First-principles data

Cd₅SeTe₄ in Cm, No. 8, Zn-for-Cd substitution (ZnCd) (site 1 of 5), substituted fraction x = 1/15 | HSE06@PBE | calculated widest gap near the Fermi level: 1.009 eV | calculated gap between filled and empty levels: 1.009 eV [experimental value: undoped Cd5SeTe4 (alloy, F-43m): band gap = 1.43 eV (photoluminescence)]
galena (PbS) | PBEsol | calculated widest gap near the Fermi level: 0.378 eV | calculated gap between filled and empty levels: 0.378 eV [experimental value: band gap = 0.41 eV (direct)]
InGa2Al2N5 in Cm, neutral Ga vacancy (site 2 of 2), 30-atom cell | PBEsol | calculated widest gap near the Fermi level: 1.170 eV | calculated gap between filled and empty levels: 0.203 eV
Ga7AlN8 in Cm | HSEsol | calculated widest gap near the Fermi level: 3.428 eV | calculated gap between filled and empty levels: 3.428 eV
GeS, I-for-S substitution (IS) in a sheet, substituted fraction x = 1/16 | PBE | calculated widest gap near the Fermi level: 1.526 eV | calculated gap between filled and empty levels: 0.000 eV
HfZrO4 in P-4m2, neutral O vacancy (next to 2 Hf), 24-atom cell | HSE06@PBE | calculated widest gap near the Fermi level: 3.664 eV | calculated gap between filled and empty levels: 2.173 eV
LaScBiAlO6 in R3 | LDA | calculated widest gap near the Fermi level: 2.385 eV | calculated gap between filled and empty levels: 2.385 eV
MoWS₃Se in P3m1, No. 156, neutral O interstitial defect (Oᵢ), 24-atom supercell | HSE06 | calculated widest gap near the Fermi level: 1.109 eV | calculated gap between filled and empty levels: 1.109 eV
Zn₃Hg₂S₄Se in Cm, No. 8 | HSE06@PBE | calculated widest gap near the Fermi level: 1.259 eV | calculated gap between filled and empty levels: 1.259 eV
Li₃Sb in Fm3̄m, No. 225, neutral vacant Sb site (VSb), 32-atom supercell | PBE0 (remark: doubtful) | calculated widest gap near the Fermi level: 0.385 eV | net spin moment of the cell: 1 μB [experimental value: undoped Li3Sb (β, Fm-3m): band gap = 1.25 eV]
SiGe in Cm, No. 8, neutral Si on the Ge site (SiGe) (site 4 of 6), 36-atom supercell | PW91 | calculated widest gap near the Fermi level: 0.561 eV | calculated gap between filled and empty levels: 0.561 eV [experimental value: Si0.5Ge0.5 (alloy, amorphous): optical gap = 1.43 eV (film, hydrogenated a-Si,Ge:H, about 50 at.% Ge, magnetron sputtered, Tauc plot)]
Rh2O3(III)-type In₂O₃, neutral vacant In site (VIn) (site 1 of 2), 40-atom supercell | r2SCAN+rVV10 | calculated widest gap near the Fermi level: 0.470 eV | calculated gap between filled and empty levels: 0.133 eV [experimental value: undoped In2O3 (cubic, Ia-3): band gap = 2.8 eV]
Ge2SSe3 in C2, neutral S-on-Se antisite (site 2 of 2), 48-atom cell | HSE06 | calculated widest gap near the Fermi level: 2.767 eV | calculated gap between filled and empty levels: 2.767 eV
low cristobalite (SiO₂), B-for-Si substitution (BSi), doped with 12.5% boron | PBE0@PBE | calculated widest gap near the Fermi level: 6.425 eV | calculated gap between filled and empty levels: 1.627 eV | net spin moment of the cell: 1 μB | largest spin moment on one atom: 0.140 μB [experimental value: undoped SiO2 (phase not stated): band gap = 8.8 eV (approximate value)]
GeSiS₄ in I4̄, No. 82, As-for-S substitution (AsS), substituted fraction x = 1/20 | LAK (remark: doubtful) | calculated widest gap near the Fermi level: 1.524 eV
SiGe₂N₄ in I4̄2d, No. 122, Sb-for-Ge substitution (SbGe), substituted fraction x = 1/8 | HSE03 (remark: doubtful: the moment doesn't fit the electron count, so bands are partly filled on this k-mesh) | calculated widest gap near the Fermi level: 1.889 eV | calculated gap between filled and empty levels: 0.000 eV | net spin moment of the cell: 0.729 μB | largest spin moment on one atom: 0.147 μB
Al₃CrO₆ in R3, No. 146, neutral vacant Al site (VAl) (site 3 of 3), 40-atom supercell | r2SCAN | calculated widest gap near the Fermi level: 1.539 eV | calculated gap between filled and empty levels: 0.337 eV
ZnMg₂O₃ in P3̄m1, No. 164 | HSE06+D3(BJ) | calculated widest gap near the Fermi level: 4.867 eV | calculated gap between filled and empty levels: 4.867 eV
ZrSnSSe3 in P3m1 | rev-vdW-DF2 | calculated widest gap near the Fermi level: 0.413 eV | calculated gap between filled and empty levels: 0.413 eV
Zn₇MgO₈ in Pm, No. 6 | HSE06 | calculated widest gap near the Fermi level: 2.675 eV | calculated gap between filled and empty levels: 2.675 eV
GeBi₄Te₇ in P3̄m1, No. 164, neutral vacant Bi site (VBi) (site 1 of 2), 36-atom supercell | rVV10 (remark: doubtful: the moment doesn't fit the electron count, so bands are partly filled on this k-mesh) | calculated widest gap near the Fermi level: 0.484 eV | calculated gap between filled and empty levels: 0.000 eV [experimental value: undoped GeBi4Te7 (P-3m1): band gap = 0.21 eV (powder, temperature dependence of resistivity in the intrinsic region)]
SiGeO4 in Pnc2, Ga substituting for Ge, 1 in 4 | r2SCAN+rVV10 | calculated widest gap near the Fermi level: 3.594 eV | calculated gap between filled and empty levels: 0.000 eV
Pb₄SeTe₃ in R3̄m, No. 166 | LDA | calculated widest gap near the Fermi level: 0.424 eV | calculated gap between filled and empty levels: 0.424 eV
rhombohedral B4C in R-3m, neutral B vacancy (next to 5 B and 1 C), 60-atom cell | HSEsol | calculated widest gap near the Fermi level: 0.811 eV | calculated gap between filled and empty levels: 0.811 eV | net spin moment of the cell: 1 μB | largest spin moment on one atom: 0.151 μB [experimental value: undoped B4C (rhombohedral, R-3m): band gap = 2.1 eV (298 K, listed as direct)]